DFT results

crystal & space group & case & functional & result & lab value \\
\hline
trigonal indium yttrium oxide InYO$_3$ & #156 & - & HSE06@PBE & calculated E$_{gap}$ 3.51 eV & InYO3 (P63cm): band gap = 3.8 eV (powder, diffuse reflectance edge) \\
rhombohedral Pb$_2$SSe & #166 & +0.5% equibiaxial strain in (0001) & PET-MAD-S 1.6 (machine-learned potential) & lowest q = 0 optical phonon frequency ν$_{opt}$ (minus sign if imaginary) 45.43 cm⁻¹ & - \\
TaNbCN & R3m & - & PET-OMAD-S (machine-learned potential) & ΔE$_f$ -0.98 eV per atom & - \\
orthorhombic ZrSi$_2$O$_6$ & #21 & at 8 GPa & DFT-PBEsol & longest Zr–X distance (X = first-shell neighbor) 1.924 angstrom; volume strain ε$_V$ -8.152 % & - \\